Calculated properties

compound  space group  system  theory  remark  result  experiment
rock-salt PbSe  Fm-3m  +2% biaxial strain in the (001) plane  GFN1-xTB (tight binding)  -  strain energy 17.76 meV per atom; average in-plane normal stress (+ tensile, − compressive) 5.202 GPa  -
ordered Sn₀.₅Ge₀.₂₅Si₀.₂₅  R3m, no. 160  -  PET-MAD-S 1.6 (machine-learned potential)  -  mean atomic volume 28 A^3/atom  -
Bi₂CoO₄  P4₂/mbc, no. 135  -  PBE+U  -  net magnetic moment μ 0.0 Bohr magnetons per atom  -
cubic perovskite lead hafnate  -  initialized in Pm-3m symmetry  HSEsol  -  calculated energy gap 3.4 eV  PbHfO3 (perovskite, Pbam): band gap = 3.4 eV (optical measurement)
LaSbFe₂O₆  R3, no. 146  -  PET-OMat-S (machine-learned potential)  without LO-TO splitting  maximum zone-center phonon frequency (no LO-TO splitting) 642 1/cm  -
Pt₈CoFe₂Mn  Pmm2, no. 25  -  DFT (PBE)  -  calculated energy gap 0.0 eV  -
Ge2BiSb3Te8  Pm  -  PBE0@PBE  doubtful: the step to a band edge, which was taken from another method's bands, may not hold here  calculated Eg (direct) 1.040 eV  -
B₂NP  P4̄m2, no. 115  Pm ordering, 67% unlike pairs  DFT (PBE)  -  calculated energy gap 0.5 eV  -